First-principles data

| Crystal | Symmetry | System | Method | Remark | Result | measured |
|---|---|---|---|---|---|---|
| La4AgAuSi4 | Cm | - | PET-OMAD-S (machine-learned potential) | - | mean atomic volume 23.0 Å^3/atom | - |
| SrLaCoH6 | F-43m | La_i (q = 0) center, 36-atom cell, from the pure elements | rev-vdW-DF2 | doubtful: it includes the strain energy of another functional's geometry | formation energy E_f 4.61 eV | - |
| double perovskite cesium sodium lanthanum chloride | - | - | DFT-PBEsol | - | mean atomic volume 32.4 Å^3/atom | - |
| TaNb2Mo3 | P4/mmm | (110) surface plane, 9.0 Å film | DFT-r2SCAN | - | work function 4.50 eV | - |
| CdHg3Te4 | R3m | Li substituting for Hg (site 2 of 3), 1 in 12 | DFT-r2SCAN | - | unit-cell edge length a 4.616 Å; c 45.46 Å; average distance from the impurity site to the 4 nearest atoms 2.732 Å; lattice volume change on a per-atom basis -1.413 % | - |
| NiTa2O6 | P42/mnm | - | B3LYP | - | theoretical largest E_g near the Fermi energy 4.430 eV; theoretical electronic gap between occupied and empty levels 4.430 eV; largest local magnetic moment (spin contribution) 1.727 Bohr magnetons | ordered moment 1.6 μB (for Ni, 1.5 K, neutron powder diffraction) |
| strontium zirconate | C2/c | (110) surface plane, 11.1 Å film | DFT-HSE06 | - | average nearest-neighbor distance 2.062 Å; slab thickness between the outermost nuclei 11.53 Å; min. internuclear distance 1.849 Å | - |
| Hf2ZrS4Te2 | C2/m | sheet, 1 layer | HSE12s+SOC | - | theoretical electronic band gap 0.50 eV | - |
| Sn6Si5C | Cm | - | DFT-r2SCAN | - | density of states within about 0.4 eV of the Fermi energy 0.108 states/eV per atom | - |
| Ba2HfOS3 | Immm | P_S center (next to 1 Hf), 1 in 15 | DFT-PBEsol | - | total magnetic moment per cell 1 Bohr magnetons; largest local magnetic moment (spin contribution) 0.499 Bohr magnetons | - |
| Ti3Pt3Ge2Si | P-62m | - | DFT (LDA) | doubtful: the average over energy may be far from the value at the Fermi level itself, and can even change the other way | density of states within about 0.4 eV of the Fermi energy 0.681 states/eV per atom | - |
| V2Mo2Al3 | R-3m | - | AM05 | - | density of states within about 0.2 eV of the Fermi energy 0.769 states/eV per atom | - |
| Ti2Mn2Ir2GaSi | P-4m2 | Sn_Si center, 1 in 4 | DFT-PBEsol | - | unit-cell edge length a 4.207 Å; c 5.945 Å; average distance from the impurity site to the 8 nearest atoms 2.641 Å; lattice volume change on a per-atom basis 2.068 % | - |
| In2AuCoSb2 | - | (11-20) film, about 9 Å thick (on the ordered crystal's own axes), with Ga for the outermost In | DFT-PBEsol | - | average nearest-neighbor distance 2.522 Å; thickness between the outermost atoms 6.993 Å; nearest-neighbour separation between a substitutional atom and the host film 2.360 Å | - |
| Hf3Rh2Al3 | P-62m | - | HISS | - | density of states within about 0.4 eV of the Fermi energy 0.342 states/eV per atom | - |
| ZrW2MoS8 | Cm | V_W (q = 0) center, 24-atom cell, from the pure elements | rVV10 | doubtful: it relaxed to a cell whose proportions differ from the given one's by over 8% | formation energy E_f 5.11 eV | - |
| Y3MnAlS7 | P63 | - | DFT (LDA) | not the ground state | largest local magnetic moment (spin contribution) 4.285 Bohr magnetons | - |
| Au5Sb3 | Pmm2 | neutral Au-on-Sb antisite (site 3 of 3), 32-atom cell, Au-rich | optB88-vdW | doubtful: it includes the strain energy of another functional's geometry | formation energy E_f 0.25 eV | - |
| Cd7HgSe7Te | P3m1 | - | MACE-MPA-0 (machine-learned potential) | - | ΔH_f -0.56 eV atom⁻¹ | - |
| HfTi5In6 | Immm | V_In (q = 0) center (next to 1 Hf, 4 In and 7 Ti), 36-atom cell, from the pure elements | DFT-HSE06 | doubtful: it includes the strain energy of another functional's geometry | formation energy E_f 2.57 eV | - |
| CuF3 | P6322 | - | DFT-r2SCAN | - | unit-cell edge length a 4.692 Å; c 4.453 Å | - |
| Au2CuSn4 | C2/m | - | DFT-HSE06 | doubtful: it includes the strain energy of another functional's geometry | ΔH_f -0.07 eV atom⁻¹ | - |
| Heusler ScPd2In | Fm-3m | (110) surface plane, 9.2 Å film | r2SCAN+SOC | - | density of states within about 0.2 eV of the Fermi energy 0.451 states/eV per atom | - |
| Mg2Co2Ge | C2/m | As substituting for Ge, 1 in 6 | MS-PBEl | doubtful: it includes the strain energy of another functional's geometry | ΔE_sub -0.03 eV | - |